PBEsol+DMFT at 600 K run on Sr₅Mn₅O₁₃ (#83), double counting: following, kelvin: 600 finished: magnetic-ion share of the DOS at whichever edge of that gap has the smaller share = 60 %
r2SCAN meta-GGA run on BaSeO4 (Cmcm) finished: average volume per atom = 18 A^3/atom [experiment: BaSeO4 (Pnma): volume 15.65 Å³/atom (diffraction)]
r²SCAN+U run on CuCoO3 (P1) finished: calculated band gap Eg = 0.7 eV
r²SCAN+rVV10 run on Hg3MnTe2Cl4 (C2/m) finished: max. atomic moment = 4.39 Bohr magnetons, net magnetization = 0.00 T, energy of the lowest non-ferromagnetic order relative to the ferromagnetic state = -37 meV per magnetic atom
r²SCAN+U run on Li₂Fe₂MoO₅ (#1) finished: average volume per atom = 10 A^3/atom
r²SCAN+rVV10 run on ReI₂Cl₂ (#43) finished: max. atomic moment = 1.55 Bohr magnetons, net magnetization = 0.00 T, energy of the lowest non-ferromagnetic order relative to the ferromagnetic state = -36 meV per magnetic atom
HSE06 hybrid DFT run on AuGaO₂ (#166) finished: magnetic moment per atom = 0.0 μB/atom
r²SCAN+U run on Li₂TiV₂O₆ (#12) finished: crystallographic density Dx = 3.96 g/cm³, energy above the convex hull of competing phases = 39 meV/atom
r²SCANh run on LuCuS₂ (#156) finished: average volume per atom = 20 A^3/atom [experiment: LuCuS2 (Pnma): volume 20.06 Å³/atom (diffraction)]
DFT (PBE) run on Ho3W2B10 (P6/mmm) finished: G = 193 GPa, tensile modulus = 451 GPa
HSE06 hybrid DFT run on monoclinic lithium carbonate finished: calculated band gap Eg = 7.5 eV [experiment: optical gap 7.5 eV (roughly, between 7.1 and 7.6 eV by the onset's assumed shape, at 295 K, by reflection electron energy loss spectroscopy)]
r2SCAN meta-GGA run on K₂CdO₂ (#60) finished: magnetic moment per atom = 0.0 μB/atom
DFT (PBEsol) run on TcCoNi (#62) finished: ΔEf = -0.1 eV atom⁻¹
PBE, from the elastic constants run on Ca₂EuPt₃P₃ (#189) finished: longitudinal sound velocity vl (polycrystalline average) = 4.16 km s⁻¹, polycrystalline transverse sound velocity = 2.12 km s⁻¹, Debye temperature (TD) derived from the elastic tensor = 256 K
r2SCAN meta-GGA run on perovskite SrPdH₃, element: H finished: hull distance of the fully H-depleted structure = 73 meV/atom
r2SCAN meta-GGA run on ThHfTi₂O₈ (#82) finished: average volume per atom = 12 A^3/atom
r²SCAN+rVV10 run on potassium nitrate-III finished: G = 10 GPa, tensile modulus = 25 GPa [experiment: KNO3 (Pnma): shear modulus 7.17 GPa, Young's modulus 18.9 GPa]
HSE06 under pressure (with r²SCAN's cells and pressures) run on Sr4SiI4 (C2/m) finished: volume deformation potential aV of the smallest direct HSE06 gap = 3.37 eV
G0W0 with the Bethe-Salpeter equation (from r²SCAN) run on Sr₂Si(CN₂)₄ (#82) finished: calculated optical band gap (G0W0-BSE) = 5.69 eV, G0W0-BSE energy of the first direct exciton = 5.69 eV, calculated exciton binding energy included in the optical gap = 1.55 eV
r²SCAN+U run on CoFeF6 (P2/c) finished: average volume per atom = 13 A^3/atom
r2SCAN meta-GGA run on NaLiRe₂O₈ (#5) finished: calculated smallest valence-to-conduction band separation at the same k-point = 3.94 eV
r²SCAN+rVV10 run on Bi2O2S (Pnma) finished: magnetic moment per atom = 0.0 μB/atom
r2SCAN meta-GGA run on LaMn2AcO6 (R32), transition: Curie finished: magnetic disordering energy = 155 meV per spin, retention of local moment size upon spin disordering = 97 %, P(spin-disordered) − P(spin-ordered) = -0.5 GPa
r2SCAN meta-GGA run on LiZr₅Ga₃ (#167) finished: crystallographic density Dx = 6.41 g/cm³, energy above the convex hull of competing phases = 68 meV/atom, cohesive energy of the solid = 4.73 eV atom⁻¹, total density of states (TDOS) at EF = 0.45 per eV per atom
r2SCAN meta-GGA run on Ru₂VGa (#139) finished: ΔEf = -0.5 eV atom⁻¹
r2SCAN meta-GGA run on Tl₂AgCuTe₂ (#115) finished: calculated smallest valence-to-conduction band separation at the same k-point = 1.18 eV
r2SCAN meta-GGA run on Cs₂GaAlH₄ (#51) finished: electronic contribution to the dielectric constant from r2SCAN = 5.38
r2SCAN meta-GGA run on Zn2AuGaO4 (P-3m1) finished: average volume per atom = 12 A^3/atom
r2SCAN meta-GGA run on RbBa₂IO₆ (#225) finished: magnetic moment per atom = 0.0 μB/atom
r2SCAN meta-GGA run on Ca₂Rh₂Be (#15) finished: G = 27 GPa, tensile modulus = 73 GPa
r2SCAN meta-GGA run on C15 ScCo₂, NM calculation finished: G = 72 GPa, tensile modulus = 189 GPa
r2SCAN meta-GGA run on AlOsO₄ (#65) finished: max. atomic moment = 1.04 Bohr magnetons, net magnetization = 0.00 T, spin polarization ratio at the Fermi energy (absolute value) = 0.0 %, energy of the lowest non-ferromagnetic order relative to the ferromagnetic state = -41.4 meV per magnetic atom